Calculations on Ga2SiSe (I-42d) with QSGW yield a computed band-gap energy of 2.10 eV.

With HSE06 hybrid DFT, we obtain for Hg3Br2 (Fdd2, orthorhombic) a computed band-gap energy of 1.94 eV.

When MgGeO3 (Pbca) is measured, the optical gap is 5.68 eV (polycrystal, 295 K, diffuse reflectance). With r²SCANh, we obtain for MgGeO3 (R3c, rhombohedral) a computed band-gap energy of 4.62 eV.

With HSE06 hybrid DFT, we obtain for MgBeSn2P4 (I-4, tetragonal) a computed band-gap energy of 1.89 eV.